Calculated properties

NaMnFeF7 (C2/c) | r2SCAN+U | computed energy band gap 1.6 eV
HSi₂O₃Br (P1) | rev-vdW-DF2 | computed energy band gap 5.6 eV
Hf3Rh2IrBi3 (P3m1) | PBE | computed energy band gap 0.0 eV
ScRhGa (Pnma) | r2SCAN | computed energy band gap 0.0 eV
Hf₃Zr₂N₆ (C2/m) | r2SCAN | computed energy band gap 0.0 eV
Ra₂Ba₃Br₁₀ (Immm) | HSE06 | computed energy band gap 5.7 eV
calcium magnesium silicide (CaMgSi) (Pnma) | GW (G₀W₀@r2SCAN) | computed energy band gap 0.5 eV; vs observed: band gap = 0.26 eV (photoemission)
C₄H₂S₄ (P1) | HSE06 | computed energy band gap 1.4 eV
Be₃(SO₄)₂Cl₂ (I4̄) | an optimally tuned hybrid | computed energy band gap 10.9 eV
ScAlSi (Cmcm) | r2SCAN | computed energy band gap 0.0 eV
PtGeS (R3) | HSE06 | computed energy band gap 1.6 eV
NCl5 (R3m) | rev-vdW-DF2 | computed energy band gap 1.7 eV